Calculations on NiAs-type CrSb [P6₃/mmc, hexagonal] with PBE yield a magnetic moment of 1.31 μB/atom.

Calculations on cubic Pb₂FeTaO₆ [Fm3̄m, cubic] (at p = 4 GPa) with PBEsol yield a lattice constant a of 7.927 Å, a density of 9.965 g/cm³, a mean distance to the nearest neighbour of 2.141 Å and a mean distance from the Fe site to its 6 nearest neighbours of 1.990 Å.

Calculations on WRu2 [Fd-3m] (on the lattice of NbRu2) with PBEsol yield a calculated band gap of 0.00 eV.

Calculations on BiInGa2O6 [R3] (+1.2% shear strain between [1-100] and [0001]) with PBE yield an energy relative to the unstrained cell of 0.282 meV/atom, a shear stress of 0.607 GPa and a hole mass (harmonic mean over directions) of 2.188 m_e.

With r2SCAN, we obtain for a two-dimensional (2D) nanosheet of GeS (-2.4% in-plane biaxial strain) a mean distance to the nearest neighbour of 2.382 Å, a height between the outermost atoms of 2.620 Å, a shortest distance from S to its first shell of neighbours of 2.382 Å and a longest distance from S to its first shell of neighbours of 2.414 Å.

With PBE, we obtain for monoclinic Pt₃PdGeSi₃ [Pm, monoclinic] (+2% axial strain in the [100] direction) a density of states within about 0.2 eV of the Fermi level of 0.238 states/eV per atom.

Calculations on tetragonal Lu₂CH₂ [I4̄m2, tetragonal] with PBEsol yield an electron effective mass of 1.62 m_e.

Calculations on Ba2InGaO4F2 [I4/mmm] with r2SCAN yield a calculated band gap of 1.84 eV.

With LDA, we obtain for CaZn3O4 [Amm2] (+1% biaxial strain in the (010) plane) a volume of 13.1 Å³/atom.

With PBEsol, we obtain for orthorhombic LiAuB₂C₂ [Imm2, orthorhombic] a volume of 9.5 Å³/atom.

Calculations on rhombohedral LaBiGa₂O₆ [R3, rhombohedral] with PBE yield a hole mass (harmonic mean over directions) of 1.808 m_e, a shear modulus (Hill average) of 63.93 GPa, a Young's modulus (Hill average) of 164.3 GPa, an elastic constant C11 of 252.5 GPa and an elastic constant C12 of 119.6 GPa.

Calculations on alpha-MoSi₂ [I4/mmm, tetragonal] (-1.2% axial strain in the [001] direction) with PBE yield a lowest optical phonon at the zone centre (negative if imaginary) of 267.7 cm⁻¹.

With PBE, we obtain for orthorhombic HfTiO₄ [Pmmm, orthorhombic] (under +2.25% shear between [100] and [010]) (remark: doubtful) an electron effective mass of 1.00 m_e.

Calculations on HfCrN2 [P4/mmm] with PBE yield a density of 10.06 g/cm³, a mean distance to the nearest neighbour of 2.188 Å, a lattice constant a of 3.122 Å, a lattice constant c of 4.377 Å and a mean distance from the Cr site to its 6 nearest neighbours of 2.201 Å.

Calculations on tetragonal MgHgS₂ [P4̄m2, tetragonal] (at the lattice parameters of CdHgS₂) with PBE yield a calculated band gap of 0.93 eV.

Calculations on cubic K₂GaBO₄ [F4̄3m, cubic] with PBEsol (remark: doubtful) yield a hole mass (harmonic mean over directions) of 2.172 m_e.

Calculations on a two-dimensional (2D) nanosheet of As with PBEsol yield an ionization potential of 4.14 eV.

Calculations on Pb4SSeTe2 [P2/m] with PBE yield a bulk modulus of 44 GPa.

Calculations on orthorhombic Al₄NPAs₂ [Pmm2, orthorhombic] with LDA (remark: doubtful: it includes the strain energy of another functional's geometry) yield a formation energy of -0.01 eV/atom.

Calculations on LiPtGa2 [Fm-3m] with PBEsol yield a volume of 14.1 Å³/atom. In experiments on it, the volume is 13.87 Å³/atom (diffraction).

With PBE, we obtain for LaB2C2 [P4/mbm] (-1% biaxial strain in the (001) plane) a lattice constant a of 5.348 Å, a lattice constant c of 4.001 Å, a density of 5.357 g/cm³, a mean distance to the nearest neighbour of 1.783 Å, a shortest distance from La to its first shell of neighbours of 2.833 Å and a longest distance from La to its first shell of neighbours of 2.881 Å. As measured, unstrained LaB2C2 (P4/mbm) has a = 5.402, c = 3.959 Å (diffraction).

Calculations on a two-dimensional (2D) nanosheet of SnTe₂ with r2SCAN yield an electron affinity of 5.37 eV.

With PBEsol+SOC, we obtain for B32 LiCd a density of states within about 0.2 eV of the Fermi level of 0.321 states/eV per atom and a mean Fermi velocity of 10.35 10⁵ m/s.

Calculations on tetragonal Pt₅SbSi [P4/mmm, tetragonal] with MACE-MPA-0 (machine-learned potential) yield a formation energy of -0.44 eV/atom.

Calculations on NaCuNb2O6 [R3] with PBEsol yield a volume of 11.3 Å³/atom.

Calculations on rhombohedral CoNi₃ [R3̄m, rhombohedral] (-0.5% axial strain in the [0001] direction) with PET-OMat-S (machine-learned potential) yield a volume of 10.7 Å³/atom.

Calculations on tetragonal Zn₂SeTe [P4̄m2, tetragonal] with r2SCAN yield a calculated band gap of 1.52 eV. As measured, ZnSe0.5Te0.5 (alloy, F-43m) has a band gap of 2.12 eV.

With MACE-MPA-0 (machine-learned potential), we obtain for monoclinic LuScSi₂O₇ [C2, monoclinic] (remark: without LO-TO splitting) a highest zone-center phonon of 1064 cm-1.

Calculations on trigonal LaYO₃ [P3m1, trigonal] (at p = 7.5 GPa) with PET-OMat-S (machine-learned potential) yield a volume of 14.4 Å³/atom.

With PBE, we obtain for ZrNiAl [P-62m] (+2% biaxial strain in the (11-20) plane, other dimensions held) a mean distance to the nearest neighbour of 2.611 Å, a shortest distance from Al to its first shell of neighbours of 2.477 Å and a longest distance from Al to its first shell of neighbours of 3.082 Å.

With LAK, we obtain for monoclinic Ta₇WC₆Si₂ [Cm, monoclinic] (remark: doubtful: it includes the strain energy of another functional's geometry) a formation energy of -0.29 eV/atom.

Calculations on Chevrel-phase Mo₆SnS₈ (biaxially strained by +1.6% in the (101̄0) plane, cell otherwise fixed) with SevenNet-0 (machine-learned potential) yield an energy relative to the unstrained cell of 4.105 meV/atom and a mean in-plane stress, positive in tension of 2.050 GPa.